| crystal | space group | method | remark | result | measured |
|---|---|---|---|---|---|
| Au<sub>2</sub>CsSb | I4<sub>1</sub>/amd | HSE | - | calculated E<sub>g</sub>^dir 1.76 eV; calculated density 6.49 g/cm3; E<sub>hull</sub> (compound itself excluded from the hull) -8 meV per atom | - |
| alpha-VSr<sub>2</sub>O<sub>4</sub> | I4/mmm | r²SCAN+U | - | volume 13.3 Å³/atom | volume = 13.22 Å³/atom (diffraction) |
| V<sub>8</sub>MgO<sub>9</sub> | C2/m | r²SCAN | - | E<sub>f</sub> -2.29 eV per atom | - |
| TiIn<sub>2</sub>Br<sub>6</sub> | Fm-3m | r²SCAN+rVV10 | - | calculated density 4.73 g/cm3; E<sub>hull</sub> (compound itself excluded from the hull) 21 meV per atom; cohesive energy 3.20 eV per atom | - |
| Cu<sub>2</sub>RbSb<sub>2</sub> | I4/mmm | r²SCAN+rVV10 | - | net magnetization 0.00 Bohr magnetons per atom | - |
| Fe<sub>2</sub>BrF<sub>5</sub> | P4/nbm | r²SCAN+U+rVV10 | - | E<sub>f</sub> -2.25 eV per atom | - |
| double perovskite barium iron molybdate | Fm-3m | r²SCAN | - | calculated density 6.61 g/cm3; E<sub>hull</sub> (compound itself excluded from the hull) -14 meV per atom; cohesive energy 5.72 eV per atom; DOS at the Fermi level 0.18 per eV per atom | - |
| Sr4NiRe2O12 | R-3m | r²SCAN+U | the magnetic order is undecided | maximum magnetic moment on an individual atom 1.71 μB; μ<sub>0M</sub> 0.10 T; energetic preference for ferromagnetism over the lowest-lying alternative ordering 0.0 meV per magnetic atom | - |
| NbOBrF<sub>2</sub> | Cm | r²SCAN+rVV10 | - | net magnetization 0.00 Bohr magnetons per atom | - |
| Rb8Fe2O7 | P21/c | r²SCAN | - | net magnetization 0.00 Bohr magnetons per atom | - |
| MnRbClF<sub>4</sub> | P4/mmm | r²SCAN+U | - | maximum magnetic moment on an individual atom 2.49 μB; μ<sub>0M</sub> 0.00 T; energetic preference for ferromagnetism over the lowest-lying alternative ordering -8 meV per magnetic atom | - |
| Mn4OSe3 | R3m | r²SCAN | - | E<sub>f</sub> -1.10 eV per atom | - |
| chalcopyrite CuBS<sub>2</sub> | - | HSE06, on the structure from r²SCANh, of the electrons alone, at long wavelengths | - | refractive index from the HSE06 hybrid functional 2.621; optical birefringence from the HSE06 hybrid functional 0.043 | - |
| Ti<sub>2</sub>N<sub>2</sub>IBr | Pmmn | r²SCAN | - | calculated energy band gap 0.00 eV | - |
| WTlSe<sub>2</sub>Br | Pca2<sub>1</sub> | r²SCAN+rVV10 | - | volume 25.1 Å³/atom | - |
| V<sub>2</sub>Rb<sub>7</sub>F<sub>11</sub> | I4/mmm | r²SCAN+U | - | calculated E<sub>g</sub>^dir 1.91 eV | - |
| lead manganite (PbMnO<sub>3</sub>) | P6<sub>3</sub>mc | r²SCAN+U | - | maximum magnetic moment on an individual atom 2.55 μB; μ<sub>0M</sub> 0.00 T; energetic preference for ferromagnetism over the lowest-lying alternative ordering -81 meV per magnetic atom | - |
| CrMn<sub>2</sub>BrCl<sub>5</sub> | P1 | r²SCAN+U+rVV10 | - | volume 23.4 Å³/atom | - |
| AuCuK<sub>2</sub>Cl<sub>6</sub> | C2/m | r²SCAN+rVV10 | - | E<sub>f</sub> -1.32 eV per atom | - |
| NbI<sub>4</sub>Br | I4 | r²SCAN+rVV10 | - | calculated density 4.77 g/cm3; E<sub>hull</sub> (compound itself excluded from the hull) 51 meV per atom; cohesive energy 2.92 eV per atom | - |
| Co<sub>5</sub>LiO<sub>8</sub> | F-43m | r²SCAN+U | - | maximum magnetic moment on an individual atom 2.83 μB; μ<sub>0M</sub> 0.00 T; energetic preference for ferromagnetism over the lowest-lying alternative ordering -26 meV per magnetic atom | - |
| NdMg7 | Pmmn | GGA-PBE | 4f moments left out | net magnetization 0.00 Bohr magnetons per atom | - |
| BaTiSe3 | P63/mmc | r²SCAN+rVV10 | - | volume 25.7 Å³/atom | - |
| KF3 | R-3m | DD-r²SCANH | - | calculated energy band gap 7.51 eV | - |